Task: estimate the r2SCAN meta-GGA result for V (Pm-3n, No. 223).
Answer: density of states within about 0.2 eV of the Fermi level 1.110 states/eV per atom and energy relative to the bcc structure 39.46 meV/atom

Q: What does GGA-PBEsol give for Y2Ba2O5 (C2/m, No. 12) (uniaxial ε_[100] = -4.5%, ε_⊥ = 0)?
A: The energy relative to the unstrained cell is 18.62 meV/atom and the uniaxial stress, positive in tension is -8.059 GPa.

Q: What does r2SCAN meta-GGA give for CaAl2SiSn (P3m1)?
A: The density is 3.396 g/cm³, the mean distance to the nearest neighbour is 2.686 Å, the lattice constant a is 4.294 Å, the lattice constant c is 7.376 Å and the mean distance from the Ca site to its 6 nearest neighbours is 3.135 Å.

Task: estimate the AK13 result for HfGa2MgO6 (R3, No. 146).
Answer: calculated band gap 4.81 eV

Q: What does GGA-PBEsol give for Al5Rh3Ru2 (P4/mmm, No. 123)?
A: The density of states within about 0.2 eV of the Fermi level is 0.333 states/eV per atom, the shear modulus (Hill average) is 121.3 GPa, the Young's modulus (Hill average) is 306.4 GPa, the elastic constant C11 is 370.4 GPa, the elastic constant C12 is 139.4 GPa and the elastic constant C13 is 136.2 GPa.

Q: What does rVV10 give for SrRaSTe (R3m, No. 160)?
A: The energy of formation is -1.92 eV per atom.

Q: What does PBEsol+DMFT give for CoNiTe4 (P2/m)?
A: The largest lasting moment of a d shell in the paramagnet is 0.076 μB, the largest instantaneous moment of a d shell is 1.326 μB and the mass enhancement of the quasiparticles is 1.120.

As measured, WCa3O6 (P21/c) has a band gap of 3.6 eV (powder, diffuse reflectance).
Q: What does r2SCAN meta-GGA give for double perovskite WCa3O6?
A: The calculated band gap is 3.63 eV.

Task: estimate the HSE06 hybrid DFT result for ScNi4Au (F-43m).
Answer: volume 12.9 Å³ per atom

Task: estimate the r2SCAN+D3(BJ)-ATM result for AuCs4HCl2 (P2/m, No. 10).
Answer: volume 41.5 Å³ per atom

Q: What does vdW-DF3-opt1 give for Bi2SeTe2 (C2/m, No. 12)?
A: The volume is 32.1 Å³ per atom.

Task: estimate the HSE06 hybrid DFT result for Cu4AuZr (F-43m, No. 216) (remark: without LO-TO splitting).
Answer: top optical phonon 318 cm⁻¹